Q: What does r2SCAN give for AcThPaO<sub>6</sub> (space group No. 44)?
A: The incompressibility is 188 GPa.

Task: estimate the r2SCAN result for Sr8Ru4WTeO24 (space group C2/m).
Answer: V/N 12.8 Å³ per atom

Task: estimate the r2SCAN result for LaGaWO<sub>6</sub> (space group No. 146).
Answer: net magnetization 0.00 μB/atom

Q: What does r2SCAN give for PbTi<sub>11</sub>N<sub>11</sub> (space group No. 129)?
A: The net magnetization is 0.00 μB/atom.

Q: What does r2SCAN+U give for Pb<sub>2</sub>Cu<sub>2</sub>O<sub>7</sub> (space group No. 227)?
A: The V/N is 11.3 Å³ per atom.

Q: What does r2SCAN give for NaTiVO<sub>5</sub> (space group No. 14) (treated as non-magnetic)?
A: The E<sub>f</sub> is -2.81 eV per atom.

Task: estimate the r2SCAN result for Mg<sub>2</sub>Zn<sub>2</sub>SiN<sub>4</sub> (space group No. 61).
Answer: theoretical band-gap energy 1.35 eV

When Mn2CoAl (F-43m) is measured, the saturation moment per atom is 0.515 μB (polycrystal, 5 K, SQUID VSM magnetisation).
Q: What does r2SCAN give for Mn<sub>2</sub>CoAl (space group No. 216)?
A: The site magnetic moment (max.) is 3.37 Bohr magnetons, the volume magnetization μ<sub>0M</sub> is 0.46 T, the unsigned degree of spin polarisation at E<sub>F</sub> is 71 % and the lowest energy among non-FM spin configurations, referenced to FM is -109 meV per magnetic atom.

Task: estimate the r2SCAN result for the (100) surface of TlAg2AsS4 (space group I-42m).
Answer: surface energy 0.19 J/m²

In experiments on V2O3 (R-3c), the ordered moment is 1.2 μB (for V).
Q: What does r2SCAN give for corundum-type V<sub>2</sub>O<sub>3</sub> (remark: the magnetic order is undecided)?
A: The site magnetic moment (max.) is 1.37 Bohr magnetons, the volume magnetization μ<sub>0M</sub> is 0.00 T and the unsigned degree of spin polarisation at E<sub>F</sub> is 0.00 %.

Q: What does r2SCAN+U give for Ba2MnF7 (space group P21)?
A: The crystal density is 4.79 g/cc and the signed distance to the hull of all other phases (positive above) is 26 meV atom⁻¹.

Q: What does HSE06 give for Hg<sub>2</sub>W<sub>9</sub>O<sub>27</sub> (space group No. 8)?
A: The V/N is 14.4 Å³ per atom.

Q: What does r2SCAN give for GaTi<sub>2</sub>SiN<sub>5</sub> (space group No. 14)?
A: The crystal density is 4.28 g/cc, the signed distance to the hull of all other phases (positive above) is 69 meV atom⁻¹, the atomization energy per atom is 5.83 eV per atom and the density of states at the Fermi level is 0.19 per eV per atom.

Task: estimate the r2SCAN+U+rVV10 result for PbScO(BO<sub>3</sub>) (space group No. 62).
Answer: theoretical minimum direct band gap 3.62 eV

Task: estimate the r2SCAN result for a (0001) slab of K<sub>2</sub>Na<sub>7</sub>Sb<sub>3</sub> (space group No. 164).
Answer: surface energy 0.33 J/m²

Q: What does r2SCAN give for Ta<sub>5</sub>Ge (space group No. 147)?
A: The E<sub>f</sub> is -0.17 eV per atom.

Task: estimate the r2SCAN+rVV10 result for InSbSe3 (space group R3m).
Answer: E<sub>f</sub> -0.43 eV per atom

Task: estimate the r2SCAN+rVV10 result for monoclinic TlGaSe<sub>2</sub>.
Answer: E<sub>f</sub> -0.67 eV per atom

Q: What does r2SCAN+U+rVV10 give for CoNbF<sub>6</sub> (space group No. 148)?
A: The crystal density is 4.24 g/cc and the signed distance to the hull of all other phases (positive above) is 46 meV atom⁻¹.

Task: estimate the r2SCAN result for Mg<sub>7</sub>Zn<sub>2</sub>Fe<sub>21</sub>O<sub>39</sub>N (space group No. 8).
Answer: E<sub>f</sub> -1.86 eV per atom

Task: estimate the r2SCAN+rVV10 result for Nb<sub>3</sub>P<sub>4</sub> (space group No. 5).
Answer: net magnetization 0.00 μB/atom

Q: What does r2SCAN+rVV10 give for Cr2Sn2S5 (space group P1)?
A: The V/N is 20.9 Å³ per atom.

Q: What does r2SCAN+U give for Cu<sub>5</sub>FeRh<sub>6</sub>O<sub>13</sub> (space group No. 187)?
A: The energy lowering from the most stable collinear to a spiral spin structure is 19.7 meV per magnetic atom, the spin-spiral rotation angle per unit length is 769 ° per nm, the spin-spiral period is 5 Å and the angular deviation δθ from collinearity for the nearest twisted spin pair in the magnetic spiral is 60 °.

Task: estimate the r2SCAN result for MgHfAl (space group No. 123).
Answer: E<sub>f</sub> -0.11 eV per atom

Q: What does HSE06 give for Ru2O3 (space group R-3c)?
A: The theoretical minimum direct band gap is 0.77 eV.

Q: What does r2SCAN give for a (001) slab of FeGa<sub>2</sub>Ge (space group No. 102) (treated as non-magnetic) (remark: may be polar)?
A: The surface energy is 1.10 J/m².

Task: estimate the derived from a Pourbaix diagram (r2SCAN, with tabulated energies of ions and oxides) result for Fe32AsS31 (space group P4mm).
Answer: highest energy above the Pourbaix hull per Fe atom at pH 0 for potentials from −0.2 to 0.2 V 0.86 eV

Task: estimate the PBEsol result for DyFe₃Co₂ (space group P6/mmm, No. 191) (compare: mixture) (remark: 4f moments left out).
Answer: maximum local magnetic moment (PBEsol) 2.36 Bohr magnetons

Q: What does r2SCAN give for a (111) slab of Fe<sub>2</sub>Ru<sub>2</sub>CuGa<sub>7</sub> (space group No. 5)?
A: The surface energy is 1.24 J/m².

Task: estimate the r2SCAN result for PaCmFe<sub>4</sub> (space group No. 164).
Answer: theoretical band-gap energy 0.00 eV

Task: estimate the r2SCAN result for La<sub>3</sub>Nb<sub>2</sub>Ge<sub>2</sub> (space group No. 139) (remark: the magnetic order is undecided).
Answer: net magnetization 0.00 μB/atom

Task: estimate the r2SCAN result for MnP-type NiSi.
Answer: net magnetization 0.00 μB/atom